r²SCAN predicts that W$_3$B in Cmcm has a mean atomic volume of 13.2 A^3/atom.

r²SCAN predicts that Ir$_4$BeGa$_3$ in P4/mmm has a mean atomic volume of 13.1 A^3/atom.

Measurements on Ba2Ta6O15(TeO3)2 (C2/m) find a volume of 14.48 Å³/atom (diffraction). r²SCAN gives Ba$_2$Ta$_6$O$_{15}$(TeO$_3$)$_2$ in C2/m a mean atomic volume of 14.7 A^3/atom.

r2SCAN+rVV10 gives NaTlTe in Pnma a mean atomic volume of 31.2 A^3/atom.